Calculated properties

BaLaAuSi₃ (space group No. 38) by LDA → density of states within about 0.4 eV of the Fermi level 0.517 states/eV per atom
NaLaCo₆O₈ (space group No. 200) by PBE+U → energy of formation -1.57 eV per atom
La₂Cl₃Br₃ (space group No. 6), [010], [001] shear strain component = +1.8% by PBEsol (remark: doubtful) → mean electron mass 3.92 electron masses
InSn₂NbO₆ (space group No. 123) by r2SCAN (remark: doubtful: it includes the strain energy of another functional's geometry) → energy of formation -1.73 eV per atom
Pb₂AlTaO₆ (space group No. 123), -1% biaxial strain parallel to (001) by PBEsol (remark: doubtful) → mean electron mass 0.42 electron masses
Cs2AgYF6 (space group Fm-3m) by rev-vdW-DF2 → mean electron mass 0.48 electron masses
MgZnSe₂ (space group No. 156), P3m1-ordered, unlike-pair fraction 25% by PBE → volume 25.2 Å³ per atom
GeTiO₄ (space group No. 31) by LDA → energy of formation -2.69 eV per atom
La₂MoSbS₂ (space group No. 115) by PBE → density of states within about 0.2 eV of the Fermi level 0.772 states/eV per atom
WMoS₂Te₂, sheet, ε_biax = +4.8% in plane by GLLB-SC → hole mass (harmonic mean over directions) 2.042 m_e
LaF₃ (space group No. 221) by AM05 → volume 25.4 Å³ per atom [lab value: LaF3 (P-3c1): volume 13.80 Å³/atom (diffraction)]
VHfTaSe₆ (space group No. 156), +3% biaxial strain parallel to (0001) by PBE+D3(BJ) → strain normal to the (0001) plane -1.843 %
h-BN (space group P63/mmc) by vdW-DF-C09 → volume 8.6 Å³ per atom [lab value: volume 9.04 Å³/atom (diffraction)]
CdZn₃Se₂Te₂ (space group No. 6) by mBJ (remark: doubtful) → hole mass (harmonic mean over directions) 0.569 m_e
InGaSeTe (space group No. 164) by r2SCAN+rVV10 (remark: without LO-TO splitting) → top optical phonon 257 cm⁻¹
Bi₃InS₃Se₃ (space group No. 160), -1% biaxial strain parallel to (001) by LDA → hole mass (harmonic mean over directions) 0.576 m_e
IrPtSi₂ (space group No. 25) by PBEsol → density 13.15 g/cm³, mean distance to the nearest neighbour 2.413 Å, lattice constant a 3.308 Å, lattice constant b 3.369 Å, lattice constant c 5.024 Å, mean distance from the Pt site to its 12 nearest neighbours 2.794 Å
FeTeSe (space group No. 31), under uniaxial strain of -0.75% in the [010] direction by PBE → volume 19.4 Å³ per atom
SnGe₂Se₃ (space group No. 8) by PBEsol → volume 24.4 Å³ per atom
rutile NiF₂, -2.4% biaxial strain parallel to (001) by LAK → net moment 0.00 μB per atom
Ba₂FeSnO₆ (space group No. 225) by PET-OMat-S (machine-learned potential) → shear modulus (Hill average) 62.06 GPa, Young's modulus (Hill average) 156.8 GPa, energy relative to the P4/mmm structure 7.81 meV/atom, Poisson's ratio (Hill average) 0.264, longitudinal speed of sound in a polycrystal 5.479 km/s, transverse speed of sound in a polycrystal 3.104 km/s
SnGe₃O₈ (space group No. 71), under uniaxial strain of +2.4% in the [010] direction by PBE+D3 → mean electron mass 0.19 electron masses
Ti₂AgIn (space group No. 99) by r2SCAN+SOC (remark: doubtful: it includes the strain energy of another functional's geometry) → energy of formation -0.02 eV per atom
Mg₅Cd₂O₇ (space group No. 12), under biaxial strain of -3% in the (001) plane, other dimensions fixed by HSE06 → theoretical band gap 3.44 eV
InB₃O₆ (space group No. 5) by PBE → energy of formation -2.19 eV per atom
Cu₂SSe (space group No. 99) by LDA (remark: without LO-TO splitting) → top optical phonon 322 cm⁻¹
rhombohedral BiFeO₃ by PBE → theoretical band gap 1.09 eV
LiMnF₃ (space group No. 56) by r2SCAN → largest spin moment on one atom 4.273 μB
Pb2Si3C5 (space group P3m1) by HSE06 → theoretical smallest direct gap 0.989 eV
Pb₂NbTiO₆ (space group No. 123) by SevenNet-0 (machine-learned potential) (remark: without LO-TO splitting) → top optical phonon 463 cm⁻¹
YScIn₂N₄ (space group No. 69) by vdW-DF → mean electron mass 0.17 electron masses
KScSn2O6 (space group Amm2) by r2SCAN+rVV10 (remark: doubtful: it includes the strain energy of another functional's geometry) → energy of formation -2.27 eV per atom